trigonal Ge₃Si in P3m1 by WC -> calculated direct band gap 0.263 eV
hexagonal WZrSb₂Cl₂ in P-6m2 by rev-vdW-DF2 -> mean atomic volume 23 Å³ per atom
MgS in P63mc, -1.5% biaxial strain in the (11-20) plane by LDA -> mean atomic volume 22 Å³ per atom [measured: unstrained MgS (Fm-3m): volume 17.61 Å³/atom (diffraction)]
rhombohedral Pt₂Cd₃Sn in R3m by PET-MAD-S 1.6 (machine-learned potential) (remark: without LO-TO splitting) -> highest Γ-point phonon frequency 155 cm⁻¹
orthorhombic BaPdS₂ in Imma, with the lattice vectors of PbPdS₂ by r2SCAN -> calculated band-gap energy 0.5 eV
cubic Mn₃Al in Fm-3m by r2SCAN (remark: not the ground state) -> density of states within about 0.2 eV of the Fermi energy 0.677 states/eV per atom, mean Fermi speed 2.425 10⁵ m/s, spin polarization ratio near the Fermi energy 47.57 %, maximum spin magnetic moment on a single atom 2.842 Bohr magnetons
trigonal NiCuIn in P3m1 by r2SCAN -> density of states within about 0.2 eV of the Fermi energy 0.431 states/eV per atom
BiSb₅S₉, two-dimensional crystal by WC -> calculated direct band gap 0.849 eV
In6P5As in C222 by PBEsol -> calculated direct band gap 0.395 eV
cubic perovskite BaZrO₃ by PBEsol -> average electronic part of the relative permittivity 4.918 [measured: electronic permittivity 4]
orthorhombic Cs₄HFBr₂ in Cmmm by PBE -> CBM effective mass 0.76 m0
K4PbO4 in P-1, at 0.5 GPa by HSE06@PBE -> calculated direct band gap 3.299 eV
tetragonal LiCr₂InF₈ in I422, (001)-plane biaxial strain: -2.4% by PBE -> maximum spin magnetic moment on a single atom 3.661 Bohr magnetons, strain-induced change in total energy 6.964 meV/atom, average in-plane normal stress (+ tensile, − compressive) -3.399 GPa
As₄Se₄BrClI₂, two-dimensional crystal by TPSS -> hole effective mass m_h* harmonically averaged over directions 0.951 m0
monoclinic BaSrAl₂As₂ in Pm by PBE (remark: doubtful: it includes the strain energy of another functional's geometry) -> heat of formation -0.6 eV per atom
hexagonal Na₃Sb in P6₃/mmc, with the lattice vectors of Na₃As by HSE06 -> calculated direct band gap 1.554 eV [measured: unstrained Na3Sb (α, P63/mmc): band gap 1.1 eV]